Calculated properties

Task: estimate the MACE-MPA-0 (machine-learned potential) result for Pt3Al [Pm-3m] (uniaxially strained by -0.75% along [111]).
Answer: V/N 15.0 A^3/atom

Task: estimate the PET-OMat-S (machine-learned potential) result for VAu2 [I4/mmm] (remark: not the ground state).
Answer: elastic stiffness coefficient c44 75.50 GPa and Poisson's ratio (Voigt–Reuss–Hill average) 0.362

Task: estimate the PBEsol result for GaSnSb [P-3m1] (uniaxially strained by +3% along [1-100], zero transverse strain).
Answer: theoretical VBM–CBM gap 0.00 eV

Task: estimate the PBEsol result for Mg3ZnSe2Te2 [R3m].
Answer: theoretical VBM–CBM gap 1.28 eV

Q: What does r²SCAN+D3(BJ) give for BaTiF6 (barium hexafluorotitanate) [R-3m] (remark: without LO-TO splitting)?
A: The highest phonon wavenumber at q = 0 (without LO–TO splitting) is 622 1/cm.

Q: What does SevenNet-l3i5 (machine-learned potential) give for Rb2TeO4 (rubidium tellurate) [I4/mmm]?
A: The formation enthalpy is -1.33 eV/atom.

Task: estimate the PET-OMat-S (machine-learned potential) result for Sc2Te3 (scandium(III) telluride) [P21/m].
Answer: V/N 30.7 A^3/atom
Experimentally, Sc2Te3 (Fddd) has a volume of 29.41 Å³/atom (298 K, diffraction).

Q: What does vdW-DF3-opt1 give for LiBaP [P4/nmm]?
A: The V/N is 23.9 A^3/atom.

Q: What does PET-OMAD-S (machine-learned potential) give for AgAuI2 [P63/mmc]?
A: The arithmetic mean of the Voigt and Reuss shear moduli is 4.37 GPa, the Young's modulus E in the Hill approximation is 12.42 GPa, the elastic stiffness coefficient c11 is 24.19 GPa, the elastic stiffness coefficient c12 is 16.75 GPa, the elastic stiffness coefficient c13 is 27.79 GPa and the elastic stiffness coefficient c33 is 103.7 GPa.

Task: estimate the r2SCAN result for VFe3 [Pm-3m] (uniaxially strained by +1% along [111], zero transverse strain) (remark: doubtful; without LO-TO splitting).
Answer: highest phonon wavenumber at q = 0 (without LO–TO splitting) 326 1/cm

Task: estimate the PBEsol result for perovskite lanthanum scandate (uniaxially strained by +1.2% along [010]) (remark: without LO-TO splitting).
Answer: highest phonon wavenumber at q = 0 (without LO–TO splitting) 657 1/cm

Task: estimate the r2SCAN result for HfTa2N [P4/nmm].
Answer: 300 K lattice-scattering resistivity in the basal plane 29.95 micro-ohm cm, ρ_ph(300 K) along c 48.08 micro-ohm cm, electron-phonon interaction constant lambda 0.629 and average distance an electron travels between collisions at 300 K 3.502 nm

Task: estimate the r2SCAN result for Pt5SiAs [P4/mmm] (on the lattice of Ni5SiAs) (remark: without LO-TO splitting).
Answer: highest phonon wavenumber at q = 0 (without LO–TO splitting) 451 1/cm

Q: What does MACE-MPA-0 (machine-learned potential) give for TiAlO3 [R-3] (remark: without LO-TO splitting)?
A: The highest phonon wavenumber at q = 0 (without LO–TO splitting) is 693 1/cm.

Q: What does PBEsol give for CaMgCdSb2 [Cm]?
A: The mass density is 5.019 g/cc, the ⟨d_NN⟩ is 2.926 Å, the Mg–neighbour distance averaged over the 4 closest atoms is 2.874 Å and the Cd–neighbour distance averaged over the 4 closest atoms is 2.874 Å.

Task: estimate the WC result for MgC2 [P42/mnm].
Answer: theoretical smallest valence-to-conduction band gap at the same k-point 2.991 eV

Q: What does LDA give for BaLaZn2Si2 [P-3m1] ((0001) in-plane biaxial strain of -1%)?
A: The DOS within ~0.2 eV of E_F is 0.621 states/eV per atom.

Q: What does r²SCAN+D3(BJ)-ATM give for KNa2POS3 [Cm]?
A: The theoretical VBM–CBM gap is 3.63 eV.

Q: What does r2SCAN give for KZn2AlO4 [I-42m]?
A: The V/N is 12.4 A^3/atom.

Q: What does LDA give for Cd2ZnSe2Te [I-4m2]?
A: The V/N is 26.8 A^3/atom.

Q: What does PET-OMAD-S (machine-learned potential) give for Nb3AlCN [P-3m1] (remark: without LO-TO splitting)?
A: The highest phonon wavenumber at q = 0 (without LO–TO splitting) is 628 1/cm.

Task: estimate the HSE12 result for NbVW2 [P4/mmm].
Answer: V/N 15.5 A^3/atom

Q: What does PBEsol give for Mn4HgSeTe4 [I-4] (at the lattice parameters of Cd4HgSeTe4)?
A: The theoretical VBM–CBM gap is 0.00 eV.

Task: estimate the HISS result for Hf3Zr2S6Se4 [P3m1] (under an applied pressure of 0.5 GPa).
Answer: theoretical smallest valence-to-conduction band gap at the same k-point 1.824 eV

Task: estimate the HISS result for ordered MgTe0.25Se0.75 [Pm-3m] ((111) in-plane biaxial strain of -2%).
Answer: V/N 21.2 A^3/atom

Task: estimate the PBEsol result for Ti3O [R-3c] (remark: without LO-TO splitting).
Answer: highest phonon wavenumber at q = 0 (without LO–TO splitting) 556 1/cm

Task: estimate the r2SCAN result for HfTaCN [Pmma] (at the lattice parameters of HfZrCN).
Answer: electron-phonon interaction constant lambda 0.748 and average distance an electron travels between collisions at 300 K 3.715 nm

Q: What does r2SCAN give for ordered MgSe0.25Te0.75 [R3m] ((0001) in-plane biaxial strain of -1.6%)?
A: The E_strain is 3.743 meV atom⁻¹ and the half-trace of the in-plane stress tensor (compression negative) is -1.196 GPa.

Task: estimate the r2SCAN result for LiAgGa2S4 [I-4].
Answer: static ε_r 8.1

Q: What does HSE06 give for ZnInF5 [C2/c]?
A: The V/N is 13.7 A^3/atom.

Q: What does PBEsol give for BaMgCu [P-6m2] (remark: without LO-TO splitting)?
A: The highest phonon wavenumber at q = 0 (without LO–TO splitting) is 215 1/cm.

Task: estimate the HSE06 result for YTi2Ir2 [Fmmm].
Answer: theoretical VBM–CBM gap 0.00 eV